Computed values

We ran r2SCAN+rVV10 on ZrUSe₄ (C2/m) and found that its computed band gap with SOC is 0.00 eV. Experiment gives Ti2O3 (R-3c) a density of 4.53 g/cm³ (298 K). When Ti₂O₃ (titanium(III) oxide) (C2/m) is calculated with r2SCAN+U, the distance to the convex hull is 9 meV atom⁻¹ and the ρ is 4.30 g/cm3. We ran DFT (r2SCAN) on InPd₄Y₂Ge₃ (P4̄m2) and found that its mean atoms-in-molecules (AIM) charge on Y is 1.80 e, its mean atoms-in-molecules (AIM) charge on Pd is -0.87 e, its mean atoms-in-molecules (AIM) charge on In is 0.39 e and its mean atoms-in-molecules (AIM) charge on Ge is -0.17 e. We ran DFT (r2SCAN) on Re₂SrBa₂N₆ (C2/m) and found that its per-atom electron population of the occupied Ba(5p) states is 6.0, its band center ε_5p − E_VBM of occupied Ba states is -11.88 eV, its per-atom electron population of the occupied Re(5d) states is 4.6, its band center ε_5d − E_VBM of occupied Re states is -3.67 eV, its per-atom electron population of the occupied N(2p) states is 4.2 and its band center ε_2p − E_VBM of occupied N states is -2.07 eV. When CoFe₇N₂ (Fm3̄m) is calculated with DFT (r2SCAN), the lightness (L*) is 74, the CIELAB a* (+ red, − green) is 0.00, the b* is 0.00 and the chroma C* is 0.00. We ran DFT (r2SCAN) on La₂CP (P1) and found that its per-atom electron population of the occupied La(5d) states is 2.0, its E_F-referenced center of mass of the occupied La 5d partial DOS is -2.69 eV, its per-atom electron population of the occupied La(4f) states is 0.2, its E_F-referenced center of mass of the occupied La 4f partial DOS is -1.98 eV, its per-atom electron population of the occupied C(2p) states is 3.0 and its E_F-referenced center of mass of the occupied C 2p partial DOS is -4.01 eV. When Rb2SiBr6 (Fm-3m) is calculated with r2SCAN+rVV10, the mean Rb Bader volume is 27.4 Å3, the mean Si Bader volume is 6.5 Å3 and the mean Br Bader volume is 35.2 Å3. When Ni₄CaP₂ (R3̄m) is calculated with DFT (r2SCAN), the magnetization M is 0.18 μB/atom. We ran DFT (r2SCAN) on Pt₂IrBa₈ (C2/m) and found that its interstitial electron count per f.u. is 0.31. We ran DFT (r2SCAN) on Pd₂Y₂La (P4/mbm) (remark: elastically unstable) and found that its ρ is 7.04 g/cm3. When AuCu₂SiSe₄ (I4̄2m) is calculated with DFT (r2SCAN), the g(E_F) is 0.77 per eV per atom. We ran DFT (r2SCAN) on MgCrO₄ (magnesium chromate) (Cmcm) and found that its shear modulus μ is 48.1 GPa, its elastic modulus is 118 GPa, its Poisson's ratio (μ) is 0.23, its ρ is 3.22 g/cm3, its bulk modulus (K) is 66.9 GPa and its A^U is 0.41. We ran hybrid DFT (HSE06) on CrNaCs₂Cl₆ (P3̄m1) and found that its max. abs. magnetic moment per Cr atom (within atomic spheres) is 2.78 Bohr magnetons. We ran DFT (r2SCAN) on Al₄ScSr (F4̄3m) and found that its C_abs/V of a small sphere in water (400–700 nm) is 12 μm²/μm³ and its C_abs/V of a small sphere in water (700–1350 nm) is 5.6 μm²/μm³. We ran DFT (r2SCAN) on AlMnY (Imma) and found that its Y 4d PDOS at E_F (states/eV/Y atom) is 0.90, its Mn 3d PDOS at E_F (states/eV/Mn atom) is 0.62 and its Al 3p PDOS at E_F (states/eV/Al atom) is 0.39. We ran r2SCAN+U shifted to the HSE06 gap on CoFeAlO4 (P41) and found that its computed blueshift of the absorption onset from the bandgap is 0.08 eV, its optical absorption edge at 10 μm⁻¹ (direct transitions only) is 3.15 eV, its direct optical absorption coefficient α at λ = 589 nm is 0.00 per μm and its photovoltaic efficiency limit of a 0.5 μm film from direct optical transitions is 10.2 %. We ran DFT (r2SCAN) on Co2NiAl3 (P4/mmm) and found that its incompressibility is 177 GPa. We ran r2SCAN+rVV10 on Ba₈PN₃Br₄ (R3̄m) and found that its effective mass of electrons is 0.60 mₑ. When Sn₂Ca₃N₂ (I4/mmm) is calculated with DFT (r2SCAN), the incompressibility is 67 GPa. When InPbCsCl₆ (P312) is calculated with r2SCAN+SOC, the r²SCAN bandgap including SOC is 3.86 eV. When NaTl2F3 (Immm) is calculated with r2SCAN+rVV10, the effective mass of electrons is 0.33 mₑ. When Sb4(P2Se6)3 (P21/c) is calculated with r2SCAN+rVV10, the shortest P–Se distance is 2.15 angstrom and the shortest Sb–Se distance is 2.65 angstrom. We ran DFT (r2SCAN) on GaRu₂ScC (Cmcm) and found that its volume is 14.1 A^3/atom. When AlZnIr₂Co₂Zr₂ (P4̄m2) is calculated with DFT (r2SCAN), the maximum local spin magnetic moment μ_spin within a sphere is 1.37 Bohr magnetons and the energy by which the best altermagnetic configuration is favored over the best non-altermagnetic one is -6.0 meV per magnetic atom. We ran DFT (r2SCAN) on Sc₂P (Pnma) and found that its mean atoms-in-molecules (AIM) charge on Sc is 1.16 e and its mean atoms-in-molecules (AIM) charge on P is -2.32 e. When LaSrBa₂O₄ (P2/m) is calculated with DFT (r2SCAN), the interband ε_2 at 0.5 eV is 0.15, the interband ε_2 at 0.75 eV is 1.7, the interband ε_2 at 1 eV is 0.40, the interband ε_2 at 1.25 eV is 0.34, the interband ε_2 at 1.5 eV is 0.65 and the interband ε_2 at 2 eV is 0.65. When Ti4MnRh5 (P4/mmm) is calculated with DFT (r2SCAN), the real part of the dielectric function at 633 nm is 5.9 and the imaginary dielectric function ε_2(633 nm) is 18. When C₁₀H₁₀O₆ (C2/c) is calculated with r2SCAN+rVV10, the per-atom electron population of the occupied C(2p) states is 2.5, the band center ε_2p − E_VBM of occupied C states is -5.63 eV, the per-atom electron population of the occupied H(1s) states is 0.6, the band center ε_1s − E_VBM of occupied H states is -6.07 eV, the per-atom electron population of the occupied O(2p) states is 4.5 and the band center ε_2p − E_VBM of occupied O states is -4.64 eV. When Mn₂Li₁₂O₉ (P1) is calculated with r2SCAN+U, the distance to the convex hull is 91 meV atom⁻¹ and the ρ is 2.50 g/cm3. As measured, Al2Zr3 (tetragonal Al2Zr3 type (tP20), P42/mnm) has a formation enthalpy of -245 kJ/mol (298 K, solution calorimetry in liquid Al). When Al₂Zr₃ (P4/mbm) is calculated with DFT (r2SCAN), the formation enthalpy is -0.44 eV/atom. We ran DFT (r2SCAN) on PdPt₂Si (Cmcm) and found that its g(E_F) is 0.41 per eV per atom. We ran DFT (r2SCAN) on La2GaAl3 (Fmmm) and found that its C_abs/V of a small sphere in water (400–700 nm) is 15 μm²/μm³ and its C_abs/V of a small sphere in water (700–1350 nm) is 5.6 μm²/μm³.